{"formula": "HgSe2", "sg": "Pa-3", "xc": "DFT-LDA", "volume [Å³ per atom]": 24}
{"formula": "NbWSe₄", "sg": "P6̄m2, No. 187", "xc": "rVV10", "density of states within about 0.2 eV of the Fermi energy [states/eV per atom]": 0.489, "G_H [GPa]": 26.86, "VRH-averaged elastic modulus E [GPa]": 68.15, "single-crystal elastic constant C11 [GPa]": 151.2, "single-crystal elastic constant C12 [GPa]": 43.42, "single-crystal elastic constant C13 [GPa]": 13.10}
{"formula": "rock-salt SrS", "sg": "Fm-3m", "xc": "DFT-LDA", "volume [Å³ per atom]": 26, "measured": "volume 27.26 Å³/atom (diffraction)"}
{"formula": "SnSe₂O₆", "sg": "Pa3̄, No. 205", "case": "under uniaxial strain of +1.5% in the [001] direction", "xc": "r2SCAN meta-GGA", "calculated direct gap E_g,dir [eV]": 3.771}
{"formula": "ordered In₀.₅Ga₀.₅Sb", "sg": "P3m1, No. 156", "case": "biaxially strained by -2.4% in the (101̄0) plane", "xc": "DFT (PBEsol)", "volume [Å³ per atom]": 31}
{"formula": "Ta₅NbN₆", "sg": "R3, No. 146", "case": "9 GPa", "xc": "DFT (PBEsol)", "relative volume variation [%]": -3.344}
{"formula": "AlTaTe₄", "sg": "P6̄m2, No. 187", "xc": "DFT (PBE)", "density of states within about 0.4 eV of the Fermi energy [states/eV per atom]": 0.643}
{"formula": "GeSb₂S₄", "sg": "R3m, No. 160", "xc": "rev-vdW-DF2", "volume [Å³ per atom]": 23}